Computed values

As measured, CrN (Fm-3m) has a bulk modulus of 257 GPa (powder, 300 K, synchrotron X-ray diffraction in a large-volume press). PBE gives rock-salt CrN (remark: not the ground state; doubtful) a B0 of 219 GPa.
SevenNet-l3i5 (machine-learned potential) gives GeScSbS4 (I-4m2) (remark: without LO-TO splitting) a top zone-centre optical mode of 270 1/cm.
MACE-MPA-0 (machine-learned potential) gives Zn3HgSeSTe2 (P3m1) an E_form of -0.45 eV per atom.
PBEsol predicts that SrAg2ZrSn2 (R3m) (+1.6% (0001) biaxial strain) has an electronic DOS in a window of about ±0.2 eV centered on the Fermi energy of 0.198 states/eV per atom, an energy relative to the unstrained structure of 4.837 meV per atom and an average in-plane stress (tensile positive) of 1.913 GPa.
GFN1-xTB (tight binding) predicts that GeSi3 (Cm) (-1% biaxial strain in the (001) plane) has a calculated VBM–CBM gap of 0.31 eV.
PBE predicts that Ta3Mo3ZnGe (R3) (under uniaxial strain of +2.4% in the [0001] direction, other dimensions fixed) has an electronic DOS in a window of about ±0.2 eV centered on the Fermi energy of 0.833 states/eV per atom, an energy relative to the unstrained structure of 8.312 meV per atom and a uniaxial stress (+ tensile, − compressive) of 6.820 GPa.
When Li (Im-3m) is measured, the volume is 21.05 Å³/atom (20 K, diffraction). PBE predicts that bcc Li has a V/N of 20.3 A^3/atom.
PBEsol+D3 gives AuSn3 (Pm-3m) an E_form of 0.02 eV per atom.
PBEsol gives ordered Sn0.5Si0.5O2 (C2/m) (+1% (100) biaxial strain) a longest Sn–neighbour distance in the first coordination sphere of 1.939 Å and a strain perpendicular to the (100) plane of -0.643 %.
PBE predicts that Hf2NbTiO8 (P-4m2) (remark: doubtful) has an electronic DOS in a window of about ±0.4 eV centered on the Fermi energy of 0.307 states/eV per atom, a degree of spin polarisation around EF of 36.03 % and a maximum atom-resolved spin moment of 0.394 μB.
In the lab, BaFeO3 (Pm-3m) shows a saturation moment per atom of 0.7 μB (cubic perovskite, powder, in a saturating field, magnetisation). WC predicts that cubic perovskite BaFeO3 has a net spin moment of 0.72 μ_B/atom.
PET-OMat-S (machine-learned potential) gives orthorhombic perovskite RbNbO3 (uniaxial strain ∥ [001]: -1.2%) an energy relative to the unstrained structure of 0.449 meV per atom and a uniaxial stress (+ tensile, − compressive) of -0.854 GPa.